Computed values

barium oxide in #129 by DFT (LDA) → V/N 19 A^3/atom
Sn3S2Se4 in C2/m, C2/m order with 33% unlike pairs by PBE+D3(BJ) → V/N 25 A^3/atom
Pb4SSe2Te in Pmmm by DFT (LDA) → V/N 28 A^3/atom
Ti3SrBa2O9 in #123, uniaxial strain ∥ [100]: -3% by DFT-PBEsol → V/N 12 A^3/atom
rock-salt RbBr in Fm-3m, -2% uniaxial strain along [001] by PET-OMAD-S (machine-learned potential) → V/N 39 A^3/atom [measured: unstrained RbBr (Fm-3m): volume = 40.65 Å³/atom (diffraction)]
ordered Mg0.5Zn0.5Br2 in #10 by rev-vdW-DF2 → V/N 26 A^3/atom
face-centered cubic gold by DFT-r2SCAN → V/N 18 A^3/atom [measured: volume = 16.88 Å³/atom (293 K, diffraction)]
Cr2Y5B7 in #65 by DFT-PBE → V/N 16 A^3/atom